{"compound": "PtO2", "space_group": "P63mc", "experiment": "PtO2 (P-3m1): band gap = 1.3 eV (film, optical)", "method": "HSE06", "theoretical band gap [eV]": 3.05}
{"compound": "K3LuSi2O7", "space_group": "P63/mmc", "method": "HSE06", "theoretical band gap [eV]": 5.21}